Relaxed structures from a DFT study of Sr on Ta's site in Ta3N5 (Cmcm)

They can include metastable forms and reference structures, such as a clean host or a free molecule. Learned potentials proposed many of the starting structures, and made any amorphous part.

A periodic cell (N50SrTa29, charge +2, atomic moments summing to 0.7 μB), relaxed in r2SCAN with forces of up to 0.21 eV/Å left:
80
Lattice="0 -10.2616 0 0 0 10.2984 -9.6807 -5.1308 0" pbc="T T T"
Ta -7.752 -11.612 0.622
Ta -3.885 -11.634 0.612
Ta -9.66 -6.476 0.627
Ta -5.795 -6.464 0.622
N -9.676 -12.24 0.719
N -5.826 -12.229 0.728
N -7.731 -7.088 0.734
Ta -1.947 -6.554 0.671
N -1.925 -1.991 0.713
N -3.89 -7.11 0.765
N -0.024 -9.791 1.136
N -7.715 -9.756 1.247
N -3.887 -9.777 1.213
N -5.843 -4.637 1.212
N -2.035 -4.682 1.253
N -1.951 -7.581 2.543
Ta -5.829 -3.091 2.536
Ta -1.995 -3.092 2.52
N -3.883 -2.413 2.516
N -0.001 -2.371 2.533
N -7.738 -12.649 2.563
Ta -3.876 -8.259 2.6
Ta -7.709 -8.239 2.597
N -5.804 -7.536 2.604
Ta -9.639 -13.381 2.655
N -9.451 -14.962 3.741
N -3.851 -9.776 3.911
N -5.672 -4.63 3.885
N -1.864 -4.594 3.886
N -7.75 -9.708 3.951
N -5.796 -12.209 4.323
N -0.029 -7.036 4.294
N -1.986 -2.031 4.338
Ta -0.061 -1.32 4.276
N -7.765 -6.981 4.429
Ta -1.888 -6.397 4.394
Ta -3.892 -11.61 4.505
N -3.813 -7.152 4.472
Ta -5.78 -6.443 4.514
Ta -7.81 -11.656 4.582
Ta -7.839 -8.801 5.736
Ta -5.728 -3.65 5.689
N -0.987 -10.064 5.806
Ta -4.053 -8.893 5.79
Ta -1.911 -3.71 5.76
N -7.59 -13.227 5.902
N -5.881 -8.314 5.915
N -3.815 -3.141 5.902
N -1.704 -9.165 6.047
N -0.045 -2.876 5.973
N -1.881 -5.686 6.277
N -5.904 -5.562 6.346
N -4.031 -10.762 6.356
N -7.95 -10.633 6.384
Sr -8.329 -4.978 6.881
N -3.771 -7.824 7.566
N -5.784 -12.945 7.746
Ta -3.909 -12.265 7.735
Ta -7.773 -12.163 7.663
Ta -5.747 -7.133 7.741
N -9.662 -12.833 7.812
N -7.733 -7.688 7.755
Ta -1.835 -7.023 7.786
N -2.002 -2.801 7.77
Ta -0.084 -2.269 8.008
N -0.037 -0.521 8.926
N -5.818 -5.602 9.05
N -7.625 -10.705 9.098
N -3.811 -10.744 9.065
N -1.925 -5.619 9.088
N -7.759 -13.436 9.479
N -5.744 -8.275 9.48
N -9.674 -8.444 9.603
N -1.955 -8.273 9.551
N -3.904 -3.165 9.579
Ta -7.64 -8.887 9.71
Ta -3.835 -8.907 9.698
Ta -0.025 -8.819 9.682
Ta -2.054 -3.79 9.749
Ta -5.85 -3.73 9.653

A periodic cell (N100SrTa59, charge -3), relaxed in r2SCAN:
160
Lattice="5.8084 -5.1308 10.2984 5.8084 -5.1308 -10.2984 13.553 5.1308 0" pbc="T T T"
Ta 15.5 -1.346 -9.675
N 13.565 -1.959 -9.542
N 5.835 -4.764 -9.311
Ta 13.563 -3.087 -7.724
Ta 9.687 -3.037 -7.724
N 11.63 -2.385 -7.724
N 15.494 -2.418 -7.724
N 9.63 -4.624 -6.388
N 13.546 -4.633 -6.385
N 15.545 0.497 -6.387
N 5.844 -4.764 -6.136
N 13.565 -1.959 -5.906
N 17.42 -1.997 -5.898
N 21.3 -1.999 -5.896
Ta 9.67 -6.474 -5.778
N 9.715 -1.986 -5.841
Ta 7.717 -1.361 -5.774
Ta 11.616 -1.368 -5.752
Ta 15.499 -1.346 -5.773
Ta 19.362 -1.428 -5.677
Ta 5.811 -3.809 -4.465
Ta 13.556 -3.753 -4.54
Ta 17.412 -3.776 -4.529
Ta 9.676 -3.743 -4.538
Ta 15.498 1.384 -4.539
N 3.874 -3.163 -4.36
N 7.748 -3.16 -4.351
N 11.629 -3.168 -4.372
N 15.488 -3.165 -4.388
N 13.539 1.946 -4.407
N 19.359 -3.224 -4.349
N 9.695 -5.611 -3.945
N 13.553 -5.602 -3.941
N 7.819 -0.455 -3.882
N 11.626 -0.481 -3.915
N 15.48 -0.486 -3.931
N 19.341 -0.531 -3.793
N 11.616 -7.785 -2.623
Ta 9.68 -7.136 -2.578
Ta 13.558 -7.132 -2.578
N 9.685 -2.689 -2.57
N 13.559 -2.689 -2.578
N 17.409 -2.728 -2.569
N 21.3 -2.72 -2.574
Ta 19.357 -2.061 -2.553
Ta 3.872 -2.005 -2.571
Ta 7.75 -2.001 -2.571
Ta 11.62 -2.026 -2.57
Ta 15.49 -2.02 -2.58
N 11.601 2.403 -2.58
N 15.492 2.411 -2.576
Ta 13.549 3.07 -2.595
N 5.808 -2.654 -2.526
N 9.595 -5.586 -1.267
N 13.628 -5.586 -1.267
N 17.435 -5.612 -1.235
N 21.289 -5.617 -1.219
N 3.887 -0.48 -1.204
N 7.747 -0.471 -1.208
N 11.602 -0.493 -1.226
N 15.513 -0.492 -1.229
N 19.346 -0.485 -1.197
N 9.682 -8.294 -0.789
N 13.555 -8.292 -0.797
N 3.873 -3.166 -0.754
N 11.616 -3.165 -0.761
N 15.486 -3.153 -0.757
N 13.55 1.906 -0.8
N 9.679 1.965 -0.761
Ta 11.618 -8.94 -0.684
N 19.347 -3.185 -0.742
N 7.74 -3.146 -0.745
Ta 5.806 -3.762 -0.609
Ta 9.667 -3.767 -0.632
Ta 13.558 -3.769 -0.629
Ta 17.419 -3.765 -0.613
Ta 21.306 -3.747 -0.611
Ta 7.746 1.378 -0.61
Ta 11.602 1.355 -0.621
Ta 15.507 1.358 -0.625
N 11.615 -6.971 0.532
Ta 13.554 3.703 0.528
Ta 9.7 -6.488 0.626
Ta 13.525 -6.492 0.626
Ta 17.425 -6.499 0.604
Ta 7.741 -1.358 0.625
Ta 11.611 -1.376 0.618
Ta 15.485 -1.374 0.616
Ta 19.359 -1.363 0.62
Ta 3.862 -1.343 0.629
N 15.524 -7.117 0.691
N 21.262 -1.989 0.693
N 11.612 3.134 0.747
N 15.492 3.132 0.747
N 17.416 -1.979 0.764
N 5.799 -1.948 0.767
N 9.675 -1.945 0.766
N 13.551 -1.948 0.764
N 17.413 -4.652 1.23
N 5.807 -4.638 1.239
N 9.686 -4.617 1.212
N 13.541 -4.62 1.212
N 21.353 -4.633 1.238
N 3.822 0.507 1.238
N 7.736 0.498 1.235
N 11.604 0.474 1.227
N 15.497 0.474 1.226
Sr 11.607 -8.307 2.575
N 9.49 -7.252 2.574
N 13.737 -7.257 2.575
Ta 5.792 -3.098 2.574
Ta 9.673 -3.109 2.574
Ta 13.543 -3.113 2.575
Ta 17.415 -3.111 2.575
Ta 21.29 -3.044 2.574
N 3.863 -2.421 2.575
N 7.739 -2.423 2.575
N 11.612 -2.426 2.575
N 15.484 -2.437 2.575
N 19.349 -2.407 2.575
Ta 11.63 2.013 2.574
Ta 15.47 2.011 2.574
N 13.551 2.647 2.574
N 17.414 -4.652 3.919
N 5.807 -4.638 3.91
N 9.686 -4.617 3.937
N 13.541 -4.621 3.937
N 11.604 0.474 3.922
N 15.498 0.473 3.923
N 17.416 -1.979 4.385
N 5.799 -1.948 4.381
N 9.674 -1.945 4.383
N 13.55 -1.948 4.384
Ta 9.7 -6.487 4.523
N 21.262 -1.989 4.456
Ta 7.741 -1.358 4.524
Ta 11.61 -1.376 4.532
Ta 15.485 -1.373 4.534
Ta 19.359 -1.363 4.529
N 11.615 -6.972 4.617
Ta 5.807 -3.762 5.758
Ta 9.668 -3.767 5.78
Ta 13.559 -3.769 5.778
Ta 17.42 -3.765 5.762
Ta 15.508 1.358 5.773
N 3.874 -3.165 5.903
N 11.616 -3.165 5.91
N 15.487 -3.153 5.907
N 7.74 -3.146 5.895
N 19.346 -0.485 6.346
N 9.595 -5.586 6.416
N 11.602 -0.493 6.375
N 15.513 -0.492 6.378
N 9.684 -2.688 7.719
N 13.559 -2.688 7.727
Ta 11.619 -2.026 7.719
Ta 15.49 -2.021 7.73
N 19.346 -0.531 8.942
N 11.628 -3.168 9.521
Ta 9.674 -3.743 9.687

A periodic cell (N100SrTa59, charge -1), relaxed in r2SCAN:
160
Lattice="5.8084 -5.1308 10.2984 5.8084 -5.1308 -10.2984 13.553 5.1308 0" pbc="T T T"
Ta 15.48 -1.358 -9.703
N 13.548 -1.965 -9.555
N 5.805 -4.816 -9.301
N 15.463 -2.454 -7.765
Ta 9.676 -3.054 -7.712
Ta 13.531 -3.107 -7.734
N 11.613 -2.393 -7.732
Sr 5.807 -3.434 -7.541
N 9.624 -4.636 -6.391
N 13.536 -4.65 -6.396
N 15.54 0.489 -6.408
N 17.374 -2.035 -5.97
N 21.348 -2.032 -5.972
Ta 19.36 -1.692 -5.961
N 13.556 -1.97 -5.922
Ta 9.688 -6.478 -5.787
N 9.702 -1.997 -5.838
Ta 7.714 -1.375 -5.767
Ta 11.61 -1.37 -5.77
Ta 15.478 -1.351 -5.796
N 5.81 -4.984 -5.667
N 5.804 -1.949 -5.583
Ta 13.538 -3.775 -4.555
Ta 17.375 -3.775 -4.561
Ta 9.672 -3.752 -4.524
Ta 15.497 1.373 -4.54
N 11.627 -3.18 -4.389
N 15.484 -3.195 -4.41
N 19.362 -3.053 -4.428
N 13.538 1.941 -4.422
N 3.852 -3.156 -4.317
N 7.763 -3.154 -4.306
Ta 5.808 -3.719 -4.24
N 9.69 -5.636 -3.959
N 15.484 -0.51 -3.958
N 13.552 -5.619 -3.95
N 11.627 -0.488 -3.935
N 7.863 -0.447 -3.889
N 19.358 -0.197 -2.849
N 11.616 -7.817 -2.642
Ta 9.695 -7.157 -2.578
Ta 13.554 -7.144 -2.578
N 17.415 -2.77 -2.599
N 21.306 -2.765 -2.601
N 9.715 -2.71 -2.572
N 13.566 -2.711 -2.594
Ta 3.83 -1.962 -2.56
Ta 7.804 -1.962 -2.557
Ta 11.635 -2.037 -2.587
Ta 15.482 -2.047 -2.6
N 11.59 2.394 -2.596
N 15.467 2.397 -2.581
Ta 13.534 3.061 -2.607
N 5.812 -2.473 -2.48
Ta 19.363 -2.139 -2.542
N 19.367 -0.383 -1.386
N 9.637 -5.626 -1.263
N 13.588 -5.624 -1.257
N 15.509 -0.516 -1.26
N 17.416 -5.622 -1.245
N 21.287 -5.621 -1.24
N 3.844 -0.462 -1.198
N 7.803 -0.46 -1.198
N 11.607 -0.514 -1.246
N 9.693 -8.318 -0.801
N 13.545 -8.302 -0.796
N 3.863 -3.165 -0.781
N 11.627 -3.186 -0.771
N 15.484 -3.182 -0.777
N 19.354 -3.16 -0.755
N 7.77 -3.145 -0.762
N 13.54 1.882 -0.819
N 9.669 1.963 -0.783
Ta 11.584 1.337 -0.661
Ta 15.506 1.34 -0.672
Ta 11.622 -8.955 -0.649
Ta 9.686 -3.806 -0.638
Ta 13.553 -3.815 -0.63
Ta 17.404 -3.783 -0.625
Ta 21.332 -3.761 -0.62
Ta 5.815 -3.63 -0.569
Ta 7.739 1.386 -0.611
Ta 13.544 3.659 0.482
N 11.615 -7.087 0.622
Ta 17.41 -6.508 0.596
Ta 7.783 -1.361 0.622
Ta 11.622 -1.41 0.589
Ta 15.485 -1.405 0.58
Ta 19.376 -1.403 0.617
Ta 3.851 -1.334 0.619
N 15.502 -7.127 0.709
Ta 9.734 -6.531 0.665
Ta 13.496 -6.54 0.672
N 5.813 -1.966 0.732
N 17.417 -1.988 0.725
N 21.292 -1.996 0.677
N 11.596 3.115 0.72
N 15.495 3.119 0.722
N 9.69 -1.972 0.761
N 13.556 -1.971 0.756
N 5.821 -4.657 1.162
N 13.526 -4.652 1.21
N 17.426 -4.658 1.213
N 9.716 -4.649 1.209
N 21.341 -4.648 1.221
N 11.568 0.446 1.192
N 15.525 0.444 1.187
N 3.826 0.496 1.246
N 7.722 0.49 1.23
Ta 17.403 -3.111 2.549
N 3.895 -2.466 2.526
N 19.361 -2.35 2.481
Ta 11.541 1.96 2.504
Ta 15.559 1.955 2.504
N 13.55 2.603 2.503
N 9.534 -7.329 2.592
N 13.691 -7.319 2.604
Ta 5.825 -3.136 2.575
Ta 9.692 -3.137 2.567
Ta 13.54 -3.135 2.563
Ta 21.305 -3.057 2.561
N 15.491 -2.466 2.554
N 7.752 -2.446 2.556
N 11.619 -2.447 2.564
N 5.83 -4.655 3.878
N 17.417 -4.656 3.895
N 9.732 -4.648 3.93
N 13.498 -4.645 3.932
N 11.597 0.455 3.897
N 15.515 0.455 3.896
N 5.806 -1.97 4.352
N 9.682 -1.96 4.367
N 13.559 -1.96 4.36
N 17.431 -1.987 4.352
N 21.264 -2.009 4.431
Ta 9.704 -6.51 4.531
Ta 7.754 -1.374 4.515
Ta 11.621 -1.386 4.514
Ta 15.488 -1.387 4.515
Ta 19.363 -1.37 4.527
Ta 5.826 -3.768 5.748
Ta 17.42 -3.774 5.742
Ta 15.551 1.362 5.74
Ta 9.672 -3.769 5.766
Ta 13.561 -3.77 5.765
N 3.883 -3.193 5.88
N 7.746 -3.153 5.873
N 11.618 -3.168 5.901
N 15.49 -3.151 5.884
N 19.352 -0.493 6.32
N 9.549 -5.583 6.401
N 11.64 -0.485 6.357
N 15.482 -0.484 6.354
N 9.679 -2.695 7.713
N 13.554 -2.688 7.711
Ta 11.617 -2.029 7.704
Ta 15.48 -2.021 7.707
N 19.355 -0.541 8.925
N 11.619 -3.169 9.509
Ta 9.667 -3.728 9.689

A periodic cell (N100SrTa59, atomic moments summing to 0.7 μB), relaxed in r2SCAN with forces of up to 0.16 eV/Å left:
160
Lattice="5.8084 -5.1308 10.2984 5.8084 -5.1308 -10.2984 13.553 5.1308 0" pbc="T T T"
N 5.81 -4.95 -9.746
Ta 15.487 -1.36 -9.664
N 13.564 -1.972 -9.533
Sr 5.849 -3.409 -7.871
Ta 13.539 -3.105 -7.718
Ta 9.689 -3.048 -7.733
N 11.622 -2.386 -7.719
N 15.468 -2.442 -7.689
N 9.623 -4.628 -6.399
N 13.542 -4.637 -6.383
N 15.559 0.485 -6.38
N 5.726 -4.812 -6.145
N 9.704 -1.998 -5.851
N 13.552 -1.965 -5.897
N 17.403 -2.021 -5.868
N 21.299 -1.999 -5.879
Ta 9.65 -6.455 -5.779
N 5.819 -1.955 -5.758
Ta 7.702 -1.402 -5.811
Ta 15.482 -1.359 -5.751
Ta 11.608 -1.379 -5.749
Ta 19.347 -1.465 -5.634
Ta 5.811 -3.823 -4.495
Ta 17.393 -3.791 -4.493
Ta 9.671 -3.726 -4.533
Ta 13.551 -3.742 -4.534
Ta 15.528 1.375 -4.548
N 3.878 -3.181 -4.352
N 7.739 -3.176 -4.355
N 11.623 -3.162 -4.362
N 15.478 -3.155 -4.368
N 19.347 -3.245 -4.329
N 9.669 -5.597 -3.956
N 13.607 -5.593 -3.954
N 7.793 -0.49 -3.892
N 11.643 -0.475 -3.907
N 15.45 -0.474 -3.915
N 19.386 -0.536 -3.775
N 11.625 -7.643 -2.658
Ta 9.635 -7.098 -2.591
Ta 13.623 -7.097 -2.592
N 9.681 -2.691 -2.567
N 13.554 -2.685 -2.568
N 17.399 -2.726 -2.556
N 21.277 -2.731 -2.572
Ta 19.346 -2.063 -2.556
Ta 3.887 -2.029 -2.571
Ta 7.746 -2.014 -2.575
Ta 11.622 -2.018 -2.558
Ta 15.479 -2.009 -2.564
N 11.621 2.358 -2.56
N 15.491 2.365 -2.555
Ta 13.558 2.965 -2.612
N 5.805 -2.69 -2.513
N 9.562 -5.58 -1.257
N 13.672 -5.573 -1.264
N 17.447 -5.617 -1.226
N 21.291 -5.64 -1.207
N 3.889 -0.506 -1.194
N 7.744 -0.491 -1.201
N 11.644 -0.48 -1.211
N 15.48 -0.473 -1.212
N 19.342 -0.485 -1.18
Ta 11.623 -8.729 -0.799
N 9.651 -8.276 -0.831
N 13.594 -8.275 -0.837
N 11.616 -3.162 -0.755
N 3.879 -3.183 -0.73
N 7.743 -3.155 -0.729
N 19.346 -3.187 -0.732
N 15.486 -3.143 -0.746
N 9.684 1.943 -0.745
N 13.557 2.081 -0.712
Ta 5.822 -3.757 -0.599
Ta 9.671 -3.764 -0.626
Ta 13.559 -3.763 -0.626
Ta 17.413 -3.773 -0.613
Ta 21.299 -3.764 -0.622
Ta 7.74 1.353 -0.6
Ta 11.578 1.356 -0.582
Ta 15.545 1.366 -0.583
N 11.625 -7.055 0.458
Ta 9.688 -6.494 0.621
Ta 13.563 -6.488 0.623
Ta 17.431 -6.504 0.606
Ta 7.753 -1.374 0.633
Ta 11.619 -1.386 0.633
Ta 15.482 -1.382 0.623
Ta 19.357 -1.381 0.585
Ta 3.883 -1.347 0.638
N 15.525 -7.122 0.683
N 21.269 -1.997 0.713
N 5.807 -1.982 0.802
N 9.678 -1.961 0.781
N 13.555 -1.955 0.782
N 17.425 -1.984 0.785
N 11.573 3.102 0.816
N 15.54 3.112 0.826
Ta 13.552 3.469 0.81
N 17.399 -4.658 1.237
N 9.712 -4.643 1.216
N 13.524 -4.636 1.213
N 21.367 -4.643 1.237
N 3.835 0.5 1.236
N 7.729 0.481 1.243
N 5.824 -4.67 1.273
N 11.594 0.458 1.252
N 15.516 0.46 1.251
N 9.561 -7.342 2.548
N 13.715 -7.297 2.547
Ta 5.825 -3.162 2.562
Ta 9.689 -3.135 2.582
Ta 13.531 -3.134 2.585
Ta 17.362 -3.134 2.571
Ta 21.353 -3.078 2.56
N 3.902 -2.473 2.625
N 7.744 -2.458 2.595
N 15.478 -2.464 2.583
N 11.616 -2.442 2.581
N 19.363 -2.407 2.61
Ta 11.548 1.966 2.642
Ta 15.556 1.964 2.639
N 13.549 2.618 2.644
N 17.404 -4.658 3.928
N 9.736 -4.649 3.937
N 13.527 -4.648 3.937
N 5.821 -4.684 4.05
N 11.574 0.45 3.954
N 15.502 0.453 3.958
N 5.814 -1.954 4.415
N 9.692 -1.969 4.383
N 13.556 -1.969 4.39
N 17.41 -1.975 4.391
N 21.303 -1.981 4.438
Ta 19.377 -1.486 4.359
Ta 9.75 -6.528 4.489
Ta 7.79 -1.35 4.519
Ta 11.622 -1.403 4.554
Ta 15.479 -1.398 4.559
Ta 5.819 -3.56 5.703
Ta 9.694 -3.804 5.782
Ta 13.557 -3.81 5.776
Ta 17.405 -3.774 5.758
N 19.358 -3.083 5.845
Ta 15.504 1.339 5.811
N 3.857 -3.167 5.925
N 11.632 -3.186 5.916
N 15.493 -3.177 5.916
N 7.779 -3.148 5.909
N 9.633 -5.627 6.406
N 11.607 -0.512 6.389
N 15.519 -0.515 6.402
N 19.366 -0.276 6.773
N 9.721 -2.705 7.714
N 13.574 -2.711 7.735
Ta 11.64 -2.035 7.726
Ta 15.486 -2.049 7.74
N 19.367 -0.205 8.121
N 11.637 -3.177 9.531
Ta 9.691 -3.756 9.673

A periodic cell (N50SrTa29, charge +1), relaxed in r2SCAN with forces of up to 0.12 eV/Å left:
80
Lattice="0 -10.2616 0 0 0 10.2984 -9.6807 -5.1308 0" pbc="T T T"
N -9.669 -15.178 0.629
Ta -3.883 -11.598 0.602
N -0.004 -7.055 0.595
Ta -5.793 -6.465 0.603
N -5.787 -12.23 0.71
Ta -7.724 -11.634 0.675
N -3.896 -7.106 0.703
Ta -9.677 -6.768 0.739
Ta -1.952 -6.502 0.681
N -7.7 -7.13 0.781
N -1.98 -1.992 0.781
N -7.713 -9.777 1.237
N -3.857 -9.759 1.227
N -5.847 -4.624 1.224
N -1.97 -4.644 1.236
Ta -5.83 -13.339 2.573
N -7.627 -12.489 2.574
Sr 0 -8.671 2.58
Ta -7.619 -8.262 2.572
Ta -3.868 -8.213 2.575
N -5.775 -7.533 2.574
N -2.068 -7.361 2.574
Ta -2.074 -3.129 2.571
N 0 -2.456 2.574
N -3.911 -2.416 2.572
N -7.71 -9.776 3.913
N -3.851 -9.759 3.921
N -5.841 -4.625 3.924
N -1.955 -4.643 3.914
N -5.787 -12.23 4.433
N -7.702 -7.128 4.364
N -3.897 -7.106 4.443
N -1.983 -1.997 4.364
Ta 0 -1.638 4.412
Ta -7.725 -11.632 4.478
Ta -3.884 -11.598 4.548
N -0.009 -10.048 4.527
Ta -5.797 -6.464 4.548
Ta -1.952 -6.499 4.468
N -0.004 -7.054 4.555
Ta -7.683 -8.906 5.751
Ta -3.878 -8.869 5.765
Ta -0.007 -8.602 5.806
Ta -2.001 -3.775 5.751
Ta -5.812 -3.74 5.772
N -5.808 -8.284 5.926
N -9.677 -8.248 5.872
N -3.873 -3.159 5.92
N -7.704 -13.389 5.952
N -1.975 -8.271 5.963
N -7.676 -10.71 6.371
N -3.854 -10.735 6.376
N -5.832 -5.602 6.377
N -2.02 -5.581 6.368
N -9.644 -5.36 7.109
N -5.769 -12.926 7.724
N -9.679 -12.755 7.725
Ta -3.862 -12.266 7.725
Ta -7.672 -12.204 7.726
N -7.742 -7.872 7.725
N -3.907 -7.799 7.724
Ta -9.671 -7.373 7.724
Ta -5.797 -7.138 7.724
Ta -1.993 -7.069 7.726
N -1.935 -2.726 7.722
N -0.018 -0.233 8.346
N -7.668 -10.711 9.076
N -3.85 -10.735 9.07
N -5.826 -5.603 9.069
N -2.011 -5.58 9.077
N -7.707 -13.396 9.493
N -5.81 -8.284 9.524
N -1.977 -8.27 9.487
N -3.873 -3.16 9.529
Ta -0.009 -8.605 9.644
N -9.679 -8.247 9.576
Ta -7.684 -8.905 9.693
Ta -3.881 -8.869 9.679
Ta -2.005 -3.775 9.695
Ta -5.814 -3.741 9.671

A periodic cell (N50SrTa29, charge +1), relaxed in r2SCAN with forces of up to 0.16 eV/Å left:
80
Lattice="0 -10.2616 0 0 0 10.2984 -9.6807 -5.1308 0" pbc="T T T"
Ta -3.899 -11.607 0.599
N -0.026 -10.056 0.628
N -0.02 -7.064 0.592
Ta -5.809 -6.477 0.598
N -5.802 -12.241 0.709
Ta -7.739 -11.647 0.673
N -3.912 -7.119 0.698
Ta -1.969 -6.511 0.678
Ta -0.011 -1.647 0.734
N -7.715 -7.138 0.776
N -1.997 -2.006 0.778
N -7.726 -9.789 1.232
N -3.87 -9.768 1.224
N -1.985 -4.654 1.233
N -5.857 -4.636 1.219
Ta -5.846 -13.352 2.569
N -7.646 -12.507 2.571
Sr -0.031 -8.681 2.576
Ta -7.636 -8.274 2.566
Ta -3.886 -8.221 2.571
N -5.791 -7.544 2.569
N -2.087 -7.362 2.57
Ta -2.089 -3.14 2.568
N -0.015 -2.468 2.57
N -3.926 -2.426 2.569
N -7.726 -9.789 3.906
N -3.864 -9.769 3.917
N -1.971 -4.653 3.913
N -5.856 -4.636 3.921
N -5.804 -12.242 4.429
N -7.714 -7.146 4.36
N -3.913 -7.116 4.438
N -1.997 -2.001 4.36
Ta -0.013 -1.651 4.408
N -9.676 -15.193 4.53
Ta -7.743 -11.644 4.473
Ta -3.9 -11.609 4.543
Ta -5.812 -6.475 4.545
Ta -1.968 -6.51 4.467
N -0.021 -7.07 4.55
Ta -7.697 -8.921 5.745
Ta -2.015 -3.783 5.749
Ta -3.893 -8.88 5.762
Ta -0.022 -8.616 5.808
Ta -5.827 -3.752 5.768
N -5.823 -8.297 5.922
N -3.888 -3.168 5.915
N -0.01 -3.129 5.869
N -7.721 -13.402 5.951
N -1.991 -8.279 5.958
N -7.693 -10.724 6.368
N -3.871 -10.746 6.371
N -5.847 -5.614 6.375
N -2.036 -5.588 6.367
N -0.02 -0.24 7.112
N -5.784 -12.938 7.72
Ta -3.878 -12.276 7.719
Ta -7.686 -12.215 7.724
N -7.755 -7.887 7.719
N -3.923 -7.81 7.721
N -0.013 -7.634 7.723
Ta -5.813 -7.149 7.721
Ta -2.008 -7.08 7.722
N -1.949 -2.732 7.719
Ta -0.002 -2.252 7.72
N -9.64 -5.374 8.349
N -7.682 -10.722 9.073
N -3.866 -10.747 9.065
N -5.839 -5.613 9.064
N -2.029 -5.591 9.073
N -7.72 -13.405 9.493
N -5.825 -8.296 9.52
N -1.991 -8.284 9.481
N -3.888 -3.17 9.525
Ta -0.024 -8.614 9.643
N -0.013 -3.128 9.57
Ta -7.7 -8.916 9.689
Ta -3.896 -8.881 9.675
Ta -5.828 -3.751 9.667
Ta -2.02 -3.785 9.691
